First-principles data

| crystal | space group | system | experiment | theory | remark | result |
|---|---|---|---|---|---|---|
| monoclinic Sr2RuSnO6 | C2/m | +0.5% uniaxial strain along [100] | - | PBE | - | density of states within about 0.2 eV of the Fermi energy 0.481 states/eV per atom; spin polarisation near the Fermi level -99.89 %; highest spin moment of any atom 1.450 μB |
| orthorhombic Zr3Ti4N7 | Immm | - | - | PET-OMat-S (machine-learned potential) | - | VRH shear modulus G 135.1 GPa; E_VRH 343.2 GPa; Voigt-Reuss-Hill Poisson ratio ν_VRH 0.271; speed of sound (longitudinal, polycrystalline) 8.325 km/s; transverse acoustic velocity v_T in polycrystalline form 4.668 km/s; elastic Debye temperature θ_D 700.2 K |
| Sn4Se5S3 | Cm | - | - | PET-OMat-S+D3(BJ) (machine-learned potential) | - | atomic volume 25.0 Å³ per atom |
| tetragonal RbPb2I5 | I4/mcm | - | - | PBE+D3(BJ) | - | bulk elastic modulus 17 GPa |
| rhombohedral InGaCuO4 | R3m | - | - | PBE | without LO-TO splitting | highest optical phonon frequency at Γ 600 1/cm |
| monoclinic B6N5P | Cm | +2% biaxial strain in the (010) plane | - | r2SCAN | - | atomic volume 7.1 Å³ per atom |
| alpha-Sr3P2O8 | - | +1.6% biaxial strain in the (0001) plane | unstrained Sr3P2O8 (R-3m): volume 12.76 Å³/atom (300 K, diffraction) | LDA | - | atomic volume 12.5 Å³ per atom |
| monoclinic VCrB7C | Pm | +0.75% biaxial strain in the (001) plane | - | AM05 | - | density of states within about 0.2 eV of the Fermi energy 0.121 states/eV per atom; E(ε) − E(0) 1.614 meV per atom; mean in-plane normal stress in the tension-positive convention 4.860 GPa |
| monoclinic CuZn3O4 | Pm | - | - | MACE-MPA-0 (machine-learned potential) | - | bulk elastic modulus 125 GPa |
| tetragonal HfTiZr2O8 | I-42m | +1.5% biaxial strain in the (001) plane | - | PBEsol | - | E(ε) − E(0) 7.561 meV per atom; mean in-plane normal stress in the tension-positive convention 7.296 GPa |
| tetragonal Ti6InAlC2 | P4/mmm | - | - | PET-OMAD-S (machine-learned potential) | - | VRH shear modulus G 85.80 GPa; E_VRH 215.3 GPa; C11 293.7 GPa; C12 74.20 GPa; C13 72.09 GPa; C33 294.2 GPa |
| TiVSi2 | Cmmm | - | - | rVV10 | doubtful: it includes the strain energy of another functional's geometry | enthalpy of formation -0.31 eV atom⁻¹ |